DFT results

crystal; symmetry; case; experiment; functional; cell volume per atom [Å³/atom]
Ba5I3SbSn; Cm; -; -; r2SCAN+rVV10; 45
Be3Cs2S3Te; Cc; -; -; r2SCAN+rVV10; 24
potassium palladium oxide (KPd3O5); Cm; -; -; HSE06+D3; 16
ScH2(BH4); Pban; -; -; r2SCAN+rVV10; 7
intermetallic Zr3Ta2Ir3; P6_3/mcm; -; -; DFT (PBE); 19
rubidium tin arsenide (RbSnAs); P6_3mc; -; -; r2SCAN+rVV10; 33
tantalum iridium boride (Ta3IrB6); P2_1/m; no spin; -; DFT (PBE); 10
cesium chromium hydride (Cs2CrH5); P4/mmm; -; -; DFT (r2SCAN); 21
HgCdP4N8; P-4; -; -; DFT (r2SCAN); 12
zinc aluminum telluride; Pc; -; -; DFT (r2SCAN); 31
lead titanium rhenium oxide (Pb2TiReO6); P-1; -; -; DFT (r2SCAN); 12
sulfurous anhydride; Aea2; -; volume 18.45 Å³/atom (143 K, diffraction); r2SCAN+D4; 17